Computed values

As2 Cu1 Y1 (space group P4/nmm), neutral Y vacancy (VY), 32-atom simulation cell, with respect to the elemental phases by PBEsol => E_form 4.97 eV
Co2 Ir1 Ta1 (space group P4/mmm), Ag substituting for Ir (AgIr), on 1 of 8 sublattice sites by PET-MAD-S 1.6 (machine-learned potential) => substitutional energy 2.12 eV
Hf3ZrO8 (space group P-4m2), Bi substituting for Hf (site 1 of 2), 16.7% Bi by PBEsol (remark: doubtful) => net spin magnetisation per cell 0.372 μB, maximum site-projected spin moment 0.079 μB
WS2 (tungsten disulfide) (space group P6_3/mmc), 2D sheet, 1 monolayer by PBE => CBM depth below vacuum 3.60 eV [experimental value: WS2 (R3m): electron affinity 3.62 eV (film, 1 layer, inverse photoemission with UPS)]
zinc-blende copper(I) bromide(110) slab, 7.9 Å thick film by PBEsol (remark: doubtful: the cells may differ in a second way, such as a distortion that only some of them made, so their differences needn't come from the stated change) => VBM depth below vacuum 5.33 eV
beta-MoGe2 (space group I4/mmm), (110) surface, 4.7 Å film by PET-OMAD-S (machine-learned potential) => surface energy 1.64 J/m²
HfZrO4 (space group Pmmn), (010) surface, 7.1 Å film by MACE-MPA-0+D3(BJ) (machine-learned potential) => surface energy 1.29 J/m²
C1 Si6 Sn1 (space group R3m), Sb substituting for Sn (SbSn), on 1 of 4 sublattice sites by GFN1-xTB (tight binding) (remark: doubtful: this method may have relaxed the cell to another structure than the given one) => DOS within ~0.4 eV of E_F 0.357 states/eV per atom
Ir1 Ni1 Si2(010) slab (space group Pmc2_1), 6.0 Å thick film by r²SCAN => E_vac − E_F 4.82 eV
Mg3 O5 Zn2(100) slab (space group C2/m), 4.4 Å thick film by SevenNet-0 (machine-learned potential) => surface energy 2.20 J/m²
epsilon-indium monoselenide, neutral O in an interstitial position (O_i), 32-atom supercell, In-rich conditions by r²SCAN (remark: doubtful: it includes the strain energy of another functional's geometry) => E_form -1.72 eV
FeB-type HfSi (space group Pnma), (100) surface, 17.2 Å film by PBE => surface energy 2.45 J/m²
Ge2 Hf1 O8 Zr1 (space group I-4), neutral Ge vacancy (VGe) (site 1 of 2), cell size N_atoms = 24 by PBEsol => net spin magnetisation per cell 4 μB, maximum site-projected spin moment 0.589 μB
cubic magnesium germanide(111) slab, 7.4 Å thick film by rSCAN => CBM depth below vacuum 2.55 eV
Mg1 O8 Sc4 Zn1 (space group F-43m) by PBE (remark: doubtful: it includes the strain energy of another functional's geometry) => heat of formation -3.09 eV/atom
As1 Ga2 N1 (space group P3m1) by PBEsol => DOS within ~0.4 eV of E_F 0.120 states/eV per atom
Ta2VC3 (space group P-3m1), neutral C vacancy (next to 3 Ta and 3 V), 24-atom cell by PBE => DOS within ~0.4 eV of E_F 0.419 states/eV per atom
CoSbS (space group P213), N substituting for S, 1 in 8 by PBE (remark: doubtful: it includes the strain energy of another functional's geometry) => substitutional energy 3.16 eV
Cd1 P2 S6 Sn1 (space group R-3), 2D sheet, 3 layers thick by PBE+D2 => VBM depth below vacuum 5.61 eV
HfTiO4 (hafnium titanate) (space group I4_1/a) by PBE (remark: doubtful: it includes the strain energy of another functional's geometry) => HfO2–TiO2 mixing energy (P42/nmc endmembers as reference) -64.97 meV per atom
As2 Ga1 In2 P1 (space group Imm2) by PBE => bulk elastic modulus 55 GPa
Pd1 Sn4 (space group Ccce) by PBE => DOS within ~0.2 eV of E_F 0.330 states/eV per atom
Ag1 Br2 Cu1(11-20) slab (space group P3m1), 4.2 Å thick film by PBE => CBM depth below vacuum 3.62 eV
Al1 Ga1 Sc2 Se6 (space group R3) by PBEsol => electron band mass 0.60 m_e